Pt2B (P63/mmc) | GGA-PBEsol | D(E) averaged from about 0.4 eV below to about 0.4 eV above EF 0.496 states/eV per atom
Zr3GaN2 (P63/mmc), As substituting for N, 1 in 12 | GGA-PBEsol | D(E) averaged from about 0.4 eV below to about 0.4 eV above EF 0.416 states/eV per atom
L12 AlNi3 | r²SCAN | D(E) averaged from about 0.4 eV below to about 0.4 eV above EF 0.628 states/eV per atom | spin polarization ratio near the Fermi energy -50.46 % | largest on-site spin moment 0.328 μB; vs measured: ordered moment 0.075 μB (cubic Cu3Au type (L1_2), for Ni, magnetisation)
TiO (P-62m) | BEEF-vdW | D(E) averaged from about 0.4 eV below to about 0.4 eV above EF 0.266 states/eV per atom
Ni5Co7 (Pmm2), neutral vacancy on the cobalt sublattice (V_Co) (site 2 of 5), 36-atom cell | HSE | D(E) averaged from about 0.4 eV below to about 0.4 eV above EF 0.295 states/eV per atom | spin polarization ratio near the Fermi energy -22.91 % | net spin magnetic moment per cell 51.59 μB | largest on-site spin moment 2.201 μB
Pd5Sn7 (I4mm) | HSE | D(E) averaged from about 0.4 eV below to about 0.4 eV above EF 0.301 states/eV per atom
Ga4Mg7 (P-6m2), tin substitutional on gallium (Sn_Ga) (11-fold site), 1 in 12 | DFT-LDA (remark: doubtful: the cell isn't fully relaxed) | D(E) averaged from about 0.4 eV below to about 0.4 eV above EF 0.306 states/eV per atom
RhPtCuAl (F-43m), Ag substituting for Cu, 1 in 8 | HSE12s | D(E) averaged from about 0.4 eV below to about 0.4 eV above EF 0.237 states/eV per atom